When ordered Sr0.5Ca0.5Hg [Fm-3m] is calculated with r2SCAN, the principal plasma energy ratio ħω_p,mid/ħω_p,max is 1. When In2HSe3I [Cm] is calculated with r2SCAN+rVV10, the average volume per atom is 26.7 Å3/atom. We ran r2SCAN on Sr2Rh5B4 [Fmmm] and found that its net magnetic moment μ is 0.00 Bohr magnetons per atom. We ran PBE on PtGaGe [F-43m] and found that its heat of formation is -0.48 eV/atom. When lithium tetrasilicate [R3] is calculated with r2SCAN+rVV10, the average volume per atom is 13.8 Å3/atom. When O3-NaTiO2 is calculated with r2SCAN, the calculated VBM–CBM gap is 0.00 eV. When NbVO5 [Cmcm] is calculated with r2SCAN+rVV10, the net magnetic moment μ is 0.00 Bohr magnetons per atom. When Tl2Pb5F12 [I4/mmm] is calculated with r2SCAN+rVV10 (remark: without LO-TO splitting), the top zone-centre optical mode is 335 1/cm. We ran Boltzmann equation in PET-MAD, on a structure that the potential relaxed and DFT didn't on K2SiAs2 [Ibam] (temperature: 300, grain: 50) and found that its mean phonon thermal conductivity κph at 300 K from the Peierls-Boltzmann equation with a learned interatomic potential is 1.44 W/(m·K), its largest principal value of the lattice thermal conductivity tensor at 300 K (machine learning interatomic potential, phonon BTE) is 2.52 W/(m·K), its smallest principal value of the MLIP-based BTE lattice thermal conductivity tensor at 300 K is 0.74 W/(m·K), its lattice thermal conductivity anisotropy ratio κ_max/κ_min at 300 K (BTE, machine-learned potential) is 3.40, its MLIP-BTE average κ_lat at 300 K with no isotope scattering is 1.46 W/(m·K) and its mean ratio of phonon linewidth to phonon frequency at 300 K from the Boltzmann equation with MLIP force constants is 2.7 %. When Ga2GeI8 [C2/m] is calculated with rev-vdW-DF2, the net magnetic moment μ is 0.00 Bohr magnetons per atom. When wurtzite-derived zinc antimony nitride is calculated with r2SCAN+rVV10, the average volume per atom is 12.8 Å3/atom. We ran r2SCAN+U, Reuss's bound at 300 K on rutile nickel fluoride and found that its r2SCAN+U Reuss bulk modulus BR at 300 K is 118.8 GPa. As measured, it has a bulk modulus of 119 GPa.